First-principles data

formula  symmetry  case  functional  remark  bulk modulus [GPa]  experiment
gahnite (zinc aluminate)  -  -  HSEsol  -  222  bulk modulus 201.7 GPa (normal spinel, high-pressure powder X-ray diffraction)
B1 zirconium(III) nitride  -  -  r2SCANh  -  272  bulk modulus 216 GPa (single crystal, from measured single-crystal elastic constants)
alpha-SnSe  Pnma  on the r2SCAN+rVV10 structure  RPA  Reuss's bound; only a stand-in for this quantity  31  bulk modulus 31.1 GPa (alpha-SnSe, GeS type, orthorhombic Pnma, synchrotron powder XRD in DAC)
lillianite Pb3Bi2S6  -  -  r²SCAN  -  47  -
hexagonal pentatitanium trisilicide  -  -  revTPSS  -  151  bulk modulus 140 GPa (single crystal, Hill average of elastic constants measured by resonance)
B1 barium monoselenide  -  -  BEEF-vdW  -  34  bulk modulus 39.6 GPa (298 K, isothermal)
monoclinic cerous phosphate  -  -  r2SCAN+rVV10  -  125  bulk modulus 121 GPa (polycrystal)
calcium subnitride  #166  -  vdW-DF3-opt2, Reuss's bound, as under hydrostatic pressure  -  35  bulk modulus 45 GPa (synchrotron powder XRD in a diamond-anvil cell at room temperature)
L12 FeNi3  Pm-3m  -  vdW-DF2  -  157  -
indium monoarsenide  -  -  PBE0  -  60  bulk modulus 57.9 GPa (from measured elastic constants)
beta-brass (CuZn)  #221  on the r2SCAN structure  RPA  -  118  bulk modulus 116.2 GPa (from measured elastic constants)
θ-copper dialuminide  -  -  revTPSS  -  112  bulk modulus 117 GPa (powder, equation of state fit)
NaBH4  P42/nmc  -  r2SCAN+rVV10  -  24  bulk modulus 22.2 GPa (tetragonal)
scheelite-type BaWO4  I41/a  -  PBE+D3, under hydrostatic pressure  -  60  bulk modulus 57 GPa
cubic sodium chlorate  -  -  HSEsol  -  28  bulk modulus 25.6 GPa (single crystal, 298 K, from single-crystal elastic constants)
common salt  -  -  rev-vdW-DF2  -  26  bulk modulus 25.1 GPa
α-Ti  P63/mmc  -  BEEF-vdW  -  114  bulk modulus 110 GPa (commercial purity)
NaCl-type strontium monoselenide  -  -  PET-OMat, Reuss's bound at 300 K, on a structure that the potential relaxed and DFT didn't  -  39  bulk modulus 43 GPa (rock-salt)
paraelectric caesium dihydrogen phosphate  -  -  r2SCAN0  -  24  -
A15 V3Si  Pm-3n  -  HSE  -  212  bulk modulus 176.37 GPa (298 K, adiabatic)
rocksalt titanium(IV) carbide  -  -  HSE06+D3  -  296  bulk modulus 242.2 GPa (rock-salt)
iodargyrite (silver monoiodide)  -  -  B3LYP  -  22  bulk modulus 24 GPa (295 K)
CoBr2  P-3m1  -  HSEsol  -  14  bulk modulus 24.9 GPa
orthorhombic CaZrO3  Pnma  -  HSEsol  -  172  bulk modulus 154 GPa (high-pressure diffraction)